Computed values

Formula  Space group  Theory  Result  experiment
cubic La3Bi2Ga3O12  Ia-3d  r²SCANh  computed smallest direct band-gap energy Eg,dir 3.03 eV; density 7.06 g cm⁻³; E_hull (compound itself excluded from the hull) 54 meV per atom  -
hexagonal ordered Cd0.25Zn0.75O  P63mc  HSE06  computed smallest direct band-gap energy Eg,dir 1.98 eV; computed band gap with SOC 1.97 eV  Cd0.25Zn0.75O (alloy, P63mc): band gap = 2.46 eV (film, near-band-edge luminescence)
orthorhombic ZnAl2Te4  Ama2  HSE06  computed smallest direct band-gap energy Eg,dir 1.79 eV; computed band gap with SOC 1.56 eV; density 4.80 g cm⁻³; E_hull (compound itself excluded from the hull) 17 meV per atom  ZnAl2Te4 (defect chalcopyrite, I-4): density = 4.95 g/cm³ (structure uncertain)
B2O3  R-3  HSE06  computed smallest direct band-gap energy Eg,dir 6.66 eV  -